{"compound": "ordered GaSe0.625S0.375", "space_group": "P3m1", "system": "Si replacing Ga (SiGa) (site 5 of 8), 12.5% Si doping", "method": "hybrid DFT (HSE06)", "remark": "doubtful", "calculated widest gap near the Fermi level [eV]": 0.813, "net spin moment of the cell [μB]": 0.440, "largest spin moment on one atom [μB]": 0.072}
{"compound": "H2NiO2", "space_group": "P-3m1", "system": "under +0.75% of biaxial strain in the (0001) plane", "method": "hybrid DFT (HSE06)", "calculated widest gap near the Fermi level [eV]": 4.636, "calculated gap between filled and empty levels [eV]": 4.636, "largest spin moment on one atom [μB]": 1.734, "measured": "unstrained H2NiO2 (P-3m1): band gap 3.5 eV (powder, UV-Vis diffuse reflectance edge); unstrained H2NiO2 (beta, brucite type, P-3m1): ordered moment 2 μB (powder, for Ni, neutron diffraction)"}
{"compound": "zinc-blende AlP", "space_group": "F-43m", "system": "neutral missing Al atom (VAl), 32-atom simulation cell", "method": "hybrid DFT (HSE06)", "calculated widest gap near the Fermi level [eV]": 1.075, "calculated gap between filled and empty levels [eV]": 0.640, "largest spin moment on one atom [μB]": 0.285, "measured": "undoped AlP (zinc blende, F-43m): band gap 2.43 eV (298 K)"}
{"compound": "ordered AlSe0.5S0.5", "space_group": "P-6m2", "system": "neutral missing Al atom (VAl) (next to 1 Al and 3 S), biaxially strained by +1.5% in the (0001) plane (ordered-cell indices), supercell of 32 atoms", "method": "HSEsol", "remark": "doubtful", "calculated widest gap near the Fermi level [eV]": 1.187, "net spin moment of the cell [μB]": 1}
{"compound": "rutile SnO2", "system": "neutral missing Sn atom (VSn), 24-atom simulation cell", "method": "DFT-PBE", "calculated widest gap near the Fermi level [eV]": 1.197, "calculated gap between filled and empty levels [eV]": 0.000, "measured": "undoped SnO2 (P42/mnm): band gap 3.6 eV (0 K)"}
{"compound": "ordered Ge1.5Si1.5N4", "space_group": "Pm", "system": "neutral antisite Si on the Ge sublattice (SiGe) (site 1 of 3), 28-atom simulation cell", "method": "HSE06@PBE", "calculated widest gap near the Fermi level [eV]": 5.082, "calculated gap between filled and empty levels [eV]": 5.082}
{"compound": "WMoSe2Te2", "space_group": "P3m1", "system": "S substituting for Te (next to 3 W), 1 in 8", "method": "HSE06@PBE", "calculated widest gap near the Fermi level [eV]": 0.952, "calculated gap between filled and empty levels [eV]": 0.952}
{"compound": "TiZrHf2O8", "space_group": "I-42m", "system": "neutral missing O atom (VO) (3-fold site), 24-atom simulation cell", "method": "HSEsol", "calculated widest gap near the Fermi level [eV]": 2.971, "calculated gap between filled and empty levels [eV]": 1.381}